formula  symmetry  case  method  remark  formation energy [eV per atom]  experimental value
Zr$_{2}$TiS$_{3}$Se$_{3}$  R3  -  PET-OMAD-S+D3(BJ) (machine-learned potential)  -  -1.43  -
TiSnTaS$_{6}$  R3  -  DFT (LDA)  doubtful: it includes the strain energy of another functional's geometry  -1.00  -
gallium(III) antimonide  -  -  MACE-MPA-0 (machine-learned potential)  -  -0.16  formation enthalpy -41.9 kJ/mol, or -0.217 eV per atom
MoSe2  P21/m  sheet, 1 layer  MACE-MPA-0+D3(BJ) (machine-learned potential)  -  -0.50  -
Sr$_{3}$CaMg$_{8}$  P3m1  -  DFT-PBEsol  -  -0.10  -
Y$_{3}$LuO$_{3}$S$_{3}$  Pm  -  DFT-PBEsol  -  -2.84  -
Sn$_{2}$S$_{3}$Se  R$\bar{3}$m  -  DFT-PBE  -  -0.37  -
CdHg$_{3}$Se$_{4}$  P$\bar{4}$3m  -  WC  -  -0.33  -
LiBa3N  P63/mmc  -  DFT-PBEsol  -  -0.32  -
TiSiC$_{2}$  P3m1  -  DFT (LDA)  doubtful: it includes the strain energy of another functional's geometry  -0.10  -
ZrTi$_{3}$O$_{8}$  Cmmm  -  DFT-PBE  doubtful: it includes the strain energy of another functional's geometry  -3.06  -
CuAuSn  I4/mmm  -  MACE-MPA-0 (machine-learned potential)  -  -0.09  -